Calculated properties

Task: estimate the LDA result for monoclinic Sb2TeSe4 (C2/m, No. 12).
Answer: ΔHf -0.09 eV per atom

Q: What does LDA give for the (001) surface plane of orthorhombic InCdBr3 (Pnma, No. 62) (slab thickness = 15.1 Å)?
A: The E_vac − E_CBM is 3.93 eV.

Task: estimate the GGA-PBEsol result for orthorhombic Rh21NiPt2 (Immm, No. 71).
Answer: ΔHf 0.01 eV per atom

Experiment gives AlAs (zincblende, F-43m) an electron affinity of 3.51 eV (298 K).
Task: estimate the GGA-PBEsol result for the (110) surface of zinc-blende AlAs (F-43m) (6.0 Å film).
Answer: E_vac − E_CBM 5.15 eV

Q: What does HSE give for a neutral Pt vacancy (next to 7 Ag and 5 Pt) in Pt5Ag6 (Cm) (33-atom cell, Ag-rich) (remark: doubtful: it includes the strain energy of another functional's geometry)?
A: The E_form is 1.47 eV.

Q: What does r²SCAN give for orthorhombic YNiAl2 (Cmcm, No. 63)?
A: The cell volume per atom is 17.7 Å³/atom.

Task: estimate the LDA result for nickel replacing tin in D019 Ti3Sn (P63/mmc, No. 194) (on 1 of 6 sublattice sites).
Answer: substitution energy E_sub 1.40 eV

Task: estimate the r²SCAN result for the (110) surface plane of tetragonal Zr5RuFe4 (P4/mmm, No. 123) (slab thickness = 4.5 Å).
Answer: specific surface energy 1.75 J/m2

Task: estimate the PET-OMat-S (machine-learned potential) result for Zr4Ta2NiGe2 (Amm2).
Answer: cell volume per atom 18.6 Å³/atom

Q: What does r²SCAN give for oxygen replacing chlorine (site 4 of 4) in rhombohedral Li3CuCl4 (R3m, No. 160) (on 1 of 16 sublattice sites)?
A: The substitution energy E_sub is 0.93 eV.

Q: What does r²SCAN give for the (010) surface plane of orthorhombic Hf6CN5 (Cmmm, No. 65) (slab thickness = 20.4 Å)?
A: The specific surface energy is 1.49 J/m2.

Task: estimate the r²SCAN result for the (010) surface plane of monoclinic FePd2Ni6 (C2/m, No. 12) (slab thickness = 3.6 Å).
Answer: work function φ 4.80 eV

Q: What does HSE give for MgNbPd6 (P4/mmm)?
A: The density of states within about 0.4 eV of the Fermi energy is 0.256 states/eV per atom.

Q: What does GGA-PBEsol give for copper replacing cadmium (site 3 of 3) in rhombohedral Cd3Hg2Se5 (R3m, No. 160) (dopant: Cu, 8.33%) (remark: doubtful: the moment doesn't fit the electron count, so bands are partly filled on this k-mesh)?
A: The net spin magnetization integrated over the cell is 0.549 μ_B and the largest on-site spin moment is 0.115 μ_B.

Task: estimate the MACE-MPA-0 (machine-learned potential) result for O substituting for Cl in CuH3NCl (I213) (1 in 8).
Answer: substitution energy E_sub 1.67 eV

Q: What does HSE give for the (11-20) surface plane of trigonal Cd2ZnSSe2 (P3m1, No. 156) (slab thickness = 8.3 Å)?
A: The E_vac − E_CBM is 3.87 eV.

Task: estimate the GGA-PBEsol result for zirconium replacing scandium in rhombohedral Sc3VO6 (R-3, No. 148) (dopant: Zr, 16.7%).
Answer: density of states within about 0.4 eV of the Fermi energy 0.337 states/eV per atom, spin polarization ratio near the Fermi energy 99.65 %, net spin magnetization integrated over the cell 5 μ_B and largest on-site spin moment 1.894 μ_B

Q: What does BEEF-vdW give for monoclinic Pt2Co4NiAl7 (Pm, No. 6)?
A: The magnetic moment per atom is 0.20 Bohr magnetons per atom.

Task: estimate the rVV10 result for orthorhombic Ge2Si3C5 (Imm2, No. 44).
Answer: cell volume per atom 12.7 Å³/atom

Q: What does MACE-MPA-0 (machine-learned potential) give for monoclinic HfZr3Ta2W2Si4 (Pm, No. 6)?
A: The bulk modulus K is 193 GPa.

Experimentally, CsIO3 (R3m) has a band gap of 4.2 eV (powder).
Q: What does HSE give for orthorhombic cesium iodate (CsIO3) (Pmn21, No. 31)?
A: The calculated band gap is 4.22 eV.

Task: estimate the GGA-PBEsol result for orthorhombic CrGa2Sb2 (Ibam, No. 72).
Answer: cell volume per atom 20.1 Å³/atom

Q: What does MACE-MPA-0 (machine-learned potential) give for monoclinic MnSn4Te2Se3 (Cm, No. 8)?
A: The ΔHf is -0.34 eV per atom.

Task: estimate the GGA-PBEsol result for orthorhombic GdTiO3 (remark: doubtful).
Answer: density of states within about 0.4 eV of the Fermi energy 0.552 states/eV per atom, spin polarization ratio near the Fermi energy -72.01 % and largest on-site spin moment 6.702 μ_B